DFT results

ZnSc2S4 in Fd-3m by r²SCAN => high-frequency dielectric constant ε_∞ (r2SCAN) 6.80
NbS2Cl2 in No. 12 by HSE06+D3 => mean atomic volume 20.6 Å³ per atom; vs lab value: volume 21.75 Å³/atom (diffraction)
Tl3TaTeS3 in No. 160 by r2SCAN+rVV10 => magnetization M 0.00 μ_B/atom
intermetallic LaAl4 in No. 74 by r²SCAN => heat of formation -0.34 eV per atom; vs lab value: LaAl4 (β'): formation enthalpy -176 kJ/mol
uranium osmium silicide (UOs2Si2) in No. 139, (112) slab by r²SCAN => E_vac − E_F 4.24 eV
silicon grown at 750 °C under a hydrogen partial pressure of 10^0 bar with indium and tin concentrations of 10^18.7 and 10^20 cm⁻³ respectively by HSE (25% exact exchange in Si, 33% in Ge) defect energies with mass action => log10 hole carrier concentration (cm-3) 17.89, log10 of the compensating charge concentration in cm⁻³ 12.32
MgRhP in Pnma, (210) surface by RPBE => DFT (RPBE) adsorption energy for H* -0.08 eV, RPBE adsorption energy of CO -1.19 eV, RPBE adsorption energy of H relative to that of CO 1.10 eV
intermetallic FeNiAl2 in No. 225 by r²SCAN => magnetization M 0.00 μ_B/atom
Y3Ga5O12 garnet by HSE06 => computed bandgap energy 5.35 eV; vs lab value: band gap 6.6 eV (garnet, 298 K)
K12VO4(PO4)3 in Pm, no spin by r²SCAN => computed minimum direct energy gap 4.31 eV
three-coordinate N in the HfO2 layer of a HfO2 (6 nm)/SiO2 (1.28 nm) gate stack by PBEsol => equivalent SiO₂ thickness 2.64 nm
potassium lead oxide (K2Pb2O3) in No. 199, N_O defect by r²SCAN => room-temperature spectral width of the acceptor emission 0.39 eV, Huang-Rhys factor of the defect 11.3
(111)-oriented intermetallic LiLa2Ru surface in No. 225 by r2SCAN+rVV10 => surface energy γ 0.95 J/m2
ruthenium iridium silicide (RuIr2Si2) in No. 164 by r²SCAN => density 12.86 g/cm3, signed distance to the hull of all other phases (positive above) 35 meV/atom, crystal binding energy relative to isolated atoms 6.57 eV per atom, DOS(E_F) 0.52 per eV per atom
RbGeBr3 in No. 11 by r2SCAN+rVV10 => E_ST(h⁺) 0.64 eV, self-trapped hole (STH) level above E_v 1.70 eV
Y3MgNi2Cu in Pmmn by r²SCAN (remark: the magnetic order is undecided) => magnetization M 0.06 μ_B/atom